Simulation summary

formula	space group	system	observed	functional	remark	result
CuInSe2 (copper indium selenide)	Ima2, orthorhombic	C2 ordering	CuInSe2 (I-42d): volume = 24.30 Å³/atom (293 K, diffraction)	r²SCAN	-	volume 24.6 Å³/atom
Sr2AuP (strontium gold phosphide)	R3m, rhombohedral	-	-	r²SCAN	-	bulk modulus 33 GPa
CaZn	Pnma	-	-	MACE-MPA-0 (machine-learned potential)	-	shear modulus (Hill average) 14.36 GPa; Young's modulus (Hill average) 37.67 GPa; Poisson's ratio (Hill average) 0.311; longitudinal speed of sound in a polycrystal 3.982 km/s; transverse speed of sound in a polycrystal 2.084 km/s; elastic Debye temperature 232.9 K
GaBSbAs	Pmm2, orthorhombic	-	-	PET-MAD-S 1.6 (machine-learned potential)	-	elastic Debye temperature 373.9 K
InMnVH6 (indium manganese vanadium hydride)	P312, trigonal	-	-	PBEsol+SOC	-	density of states within about 0.2 eV of the Fermi level 0.226 states/eV per atom; largest spin moment on one atom 1.086 μB; largest orbital moment on one atom, in size 0.009 μB
La2AgPb intermetallic	Fm-3m, cubic	-	-	PET-OMAD-S (machine-learned potential)	-	elastic constant C11 51.31 GPa; elastic constant C12 52.26 GPa; elastic constant C44 13.44 GPa
Lu5TiZn6	Immm	-	-	r2SCAN+D3(BJ)-ATM	-	computed band gap 0.00 eV
La2Pt4InSi3	P-4m2	+1% biaxial strain in the (001) plane	-	r²SCAN	-	strain normal to the (001) plane -1.201 %
IrPt4Ag3 intermetallic	P3m1, trigonal	+0.5% equibiaxial strain in (0001)	-	PBEsol	-	strain normal to the (0001) plane -0.466 %
TaCoAg intermetallic	Cmcm, orthorhombic	uniaxial [010] strain of -0.8%	-	r²SCAN	-	lattice constant a 2.941 Å; lattice constant b 15.84 Å; lattice constant c 3.926 Å; density 12.63 g/cm³; mean distance to the nearest neighbour 2.515 Å; shortest distance from Ag to its first shell of neighbours 2.544 Å
C4H4N8O2	P21/c, monoclinic	-	-	HSE06+D3(BJ)	-	computed smallest direct gap 3.599 eV
C6H9N3S2	P21	at 1 GPa	-	r2SCAN+D3(BJ)	doubtful	mean electron mass 2.21 m_e
C8H6IN	P-1, triclinic	-	-	HSE06+D3	-	density 2.016 g/cm³; mean distance to the nearest neighbour 1.214 Å; lattice constant a 7.473 Å; lattice constant b 8.040 Å; lattice constant c 8.365 Å; mean distance from the I site to its first shell of neighbours 2.080 Å
MoZrTi2O8 (molybdenum zirconium titanium oxide)	P422, tetragonal	-	-	HSE06	-	largest spin moment on one atom 1.710 μB
C14H14PtO16	P-1, triclinic	-	-	vdW-DF	doubtful	hole mass (harmonic mean over directions) 6.401 m_e
Al2MgO4 spinel	-	-1.5% equibiaxial strain in (110)	-	SCAN	-	mean electron mass 0.40 m_e
Ba5AgZn4	P4/mmm	-	-	HSE06	-	density of states within about 0.2 eV of the Fermi level 0.803 states/eV per atom; shear modulus (Hill average) 12.92 GPa; Young's modulus (Hill average) 31.97 GPa; elastic constant C11 34.64 GPa; elastic constant C12 12.33 GPa; elastic constant C13 14.15 GPa
Ga2O6BrCl	R3m, rhombohedral	-	-	MACE-MPA-0 (machine-learned potential)	doubtful: it relaxed to a cell whose proportions differ from the given one's by over 8%	lowest optical phonon at the zone centre (negative if imaginary) -66.89 cm⁻¹
La4PdPtAl2	Pmm2	-	-	PET-OMat-S (machine-learned potential)	without LO-TO splitting	top optical phonon 265 cm-1
SrCa4MgO6 (strontium calcium magnesium oxide)	C2/m, monoclinic	-	-	MS2	-	median energy of the optical transitions 9.282 eV
GaNbO4	C2/m	+1.5% biaxial strain in the (001) plane	unstrained GaNbO4 (C2): volume = 12.59 Å³/atom (diffraction)	r²SCAN	-	volume 12.7 Å³/atom
RhCo7 intermetallic	P-6m2, hexagonal	-	-	PBEsol	-	density of states within about 0.2 eV of the Fermi level 0.947 states/eV per atom; spin polarisation near the Fermi level -41.61 %; largest spin moment on one atom 1.751 μB
ZrW3S7Te	P3m1, trigonal	-	-	GFN1-xTB (tight binding)	doubtful: it relaxed to a cell whose proportions differ from the given one's by over 8%	volume 18.3 Å³/atom
Li5MnPt6 intermetallic	Immm, orthorhombic	-	-	r²SCAN	not the ground state	net moment 0.38 μB/atom